Benchmark for Hf2Si (I4/mcm)

### Lattice constant c
| source | value | notes |
|---|---|---|
| DFT-LDA | 5.111 Å | calculated |
| r²SCAN | 5.169 Å | calculated |
| GGA-PBEsol | 5.147 Å | calculated |
| expt. | 5.21 Å | powder |
| expt. | 5.186 Å | Al2Cu type |

### Lattice constant a
| source | value | notes |
|---|---|---|
| r²SCAN | 6.558 Å | calculated |
| DFT-LDA | 6.453 Å | calculated |
| GGA-PBEsol | 6.507 Å | calculated |
| expt. | 6.48 Å | tetragonal |
| expt. | 6.553 Å | Al2Cu type |

### Formation energy
| source | value | notes |
|---|---|---|
| MACE-MPA-0 (machine-learned potential) | -0.742 eV/atom | calculated |
| OFR2 | -0.752 eV/atom | calculated |
| the RPA on formation and cohesion (on r2SCAN's orbitals) | -0.71 eV/atom | calculated |
| GGA-PBEsol | -0.797 eV/atom | calculated |
| DFT-LDA | -0.793 eV/atom | calculated |
| GGA-PBE | -0.814 eV/atom | calculated |
| RPA@r2SCAN | -0.707 eV/atom | calculated |
| SevenNet-l3i5 (machine-learned potential) | -0.741 eV/atom | calculated |
| optB86b-vdW | -0.74 eV/atom | calculated |
| SevenNet-0 (machine-learned potential) | -0.744 eV/atom | calculated |
| r²SCAN | -0.789 eV/atom | calculated |
| r2SCAN+SOC | -0.791 eV/atom | calculated |
| HSE | -0.811 eV/atom | calculated |
| BEEF-vdW | -0.737 eV/atom | calculated |
| expt. | -190 kJ/mol, or -0.65 eV/atom | formation enthalpy, 298 K |
| expt. | -188.3 kJ/mol, or -0.6505 eV/atom | formation enthalpy |